Crystal, Symmetry, Theory, Remark, Result, expt.
tetragonal CsPb2Br5, I4/mcm, r2SCAN+D4, -, V/N 34.4 Å³/atom, -
Ca4GdO(BO3)3, Cm, LDA, -, static ε_r 10.9, "static permittivity = 13.3 (along b, capacitance at 100 kHz)"
Bi2Mo2O9, P21/c, PBE+U, -, calculated minimum direct band gap 2.90 eV, band gap = 3.1 eV
L21 Co2FeSi, -, r2SCAN0, -, lattice parameter along the a axis 5.594 Å, a = 5.64 Å (bulk)
α-manganese molybdate, -, LDA, it relaxed far from the starting structure, heat of formation -2.01 eV atom⁻¹, "formation enthalpy = -1190 kJ/mol (298 K, thermochemical tables)"
cubic CeRh3 intermetallic, Pm-3m, SCAN, -, heat of formation -0.66 eV atom⁻¹, -
B1 cadmium(II) oxide, -, r2SCAN, from a repeat of the vibrations alone, TO phonon frequency at Γ 263 1/cm, zone-centre TO phonon = 32.5 meV
orthorhombic perovskite NaOsO3, -, "HSE06, corrected for spin-orbit coupling", -, calculated band-gap energy 1.49 eV, "band gap = 0.1 eV (extrapolated to 0 K, by optical conductivity)"